Simulation summary

Bi4O3Te3 in C2, monoclinic; r2SCAN+D3(BJ)-ATM; computed minimum vertical band gap 1.005 eV
lead tin titanium oxide Pb2SnTiO6 in Pmm2, orthorhombic; r2SCAN0; computed minimum vertical band gap 4.128 eV
moly disulfide, 2D sheet, uniaxial strain ε_xx = +3%, x ∥ shortest lattice vector; HSE06; computed minimum vertical band gap 2.141 eV
barium tin titanium oxide Ba2SnTiO6 in Fm-3m, cubic; GW (G0W0@PBEsol); computed minimum vertical band gap 4.374 eV
rutile hafnium(IV) oxide; GW (G0W0@PBEsol); computed minimum vertical band gap 5.567 eV [lab value: HfO2 (phase not stated): smallest direct gap 5.9 eV]
InGa2AlAs4 in Pm, on the lattice of InGa2AlP4; PBE; computed minimum vertical band gap 0.635 eV
gallium aluminum oxide GaAlO3 in Cm, monoclinic; PBE0@PBE; computed minimum vertical band gap 5.864 eV [lab value: GaAlO3 (alloy, R-3c): band gap 6.45 eV (film, XPS energy-loss onset)]
tungsten molybdenum sulfide W3MoS8 in P-6m2, hexagonal; r2SCAN; computed minimum vertical band gap 1.664 eV [lab value: Mo0.25W0.75S2 (alloy, P63/mmc): optical gap 1.9 eV (1 layer, reflectance contrast at room temperature)]
CdSeMoO6, sheet, -1.5% biaxial strain in its plane; LDA; computed minimum vertical band gap 3.405 eV
ZrSSe in P3m1, trigonal, +1.2% strain applied along the [11-20] axis; PBEsol; computed minimum vertical band gap 1.068 eV
cesium rubidium chloride Cs3RbCl4 in Cmmm, orthorhombic, (001) in-plane biaxial strain of +2%; PBE; computed minimum vertical band gap 4.745 eV
indium aluminum gallium sulfide In2AlGaS6 in P1, triclinic; HSE06@PBE; computed minimum vertical band gap 2.533 eV
cadmium mercury zinc sulfide CdHgZn2S4 in Cm, monoclinic, at 3 GPa; vdW-DF; computed minimum vertical band gap 0.988 eV
Al3B5N8 in C2, monoclinic; PBE; computed minimum vertical band gap 2.941 eV
wurtzite AlN in P63mc, -1% uniaxial strain along [11-20]; PBE; computed minimum vertical band gap 4.127 eV [lab value: unstrained AlN (2H, P63mc): band gap 6.2 eV (300 K)]
LuTaO4 in P-4m2, at 3 GPa; optB88-vdW; computed minimum vertical band gap 2.740 eV
yttrium orthoniobate in P-4m2, tetragonal, at 4 GPa; PBEsol; computed minimum vertical band gap 2.131 eV [lab value: YNbO4 (C2/c) at ambient pressure: optical gap 4.3 eV (luminescence excitation spectrum)]
AgTaO3 in R-3c, +3% uniaxial strain along [1-100]; HSE06@PBE; computed minimum vertical band gap 3.850 eV
Ge3SiO8 in P2, monoclinic, (100) in-plane biaxial strain of -1.5%; WC; computed minimum vertical band gap 2.707 eV
chalcopyrite beryllium silicon nitride in I-42d, tetragonal, at 2.5 GPa; RPBE; computed minimum vertical band gap 3.647 eV
Tl2InBr3 in Cmmm; LDA; computed minimum vertical band gap 1.057 eV
Sb2SeTe2 in C2/m, monoclinic, (001) in-plane biaxial strain of +1.5%; HSE03; computed minimum vertical band gap 0.236 eV [lab value: unstrained Sb2SeTe2 (alloy, R-3m): band gap 0.24 eV (300 K, infrared transmission)]
LiAuTe in Fddd, +3% uniaxial strain along [010], other dimensions held; PBE; computed minimum vertical band gap 1.665 eV
Mg3PSb in P3m1, trigonal; GW (G0W0@LDA); computed minimum vertical band gap 1.108 eV
KLaSn2O6 in P4/mmm; PBE+D3; computed minimum vertical band gap 1.438 eV
tin platinum sulfide SnPtS4 in C2/m, monoclinic; GW (G0W0@PBE); computed minimum vertical band gap 2.026 eV
TiSiC2 in P3m1, -1% biaxial strain in the (0001) plane; HSE06+D3(BJ); computed minimum vertical band gap 1.909 eV
zinc silicon nitride in P3m1, trigonal; PBEsol; computed minimum vertical band gap 0.718 eV
scandium aluminum nitride Sc3AlN4 in Pm, monoclinic; LDA; computed minimum vertical band gap 1.591 eV
barium sodium sulfide BaNa2S2 in P-3m1, trigonal; PBE0; computed minimum vertical band gap 4.775 eV
yttrium gallium aluminum nitride YGaAl4N6 in Cm, monoclinic, lattice parameters set to ScGaAl4N6 values; HSE06; computed minimum vertical band gap 4.587 eV
strontium zirconium titanium oxide Sr2ZrTiO6 in Fm-3m, cubic, +2% strain applied along the [111] axis; PBE; computed minimum vertical band gap 2.442 eV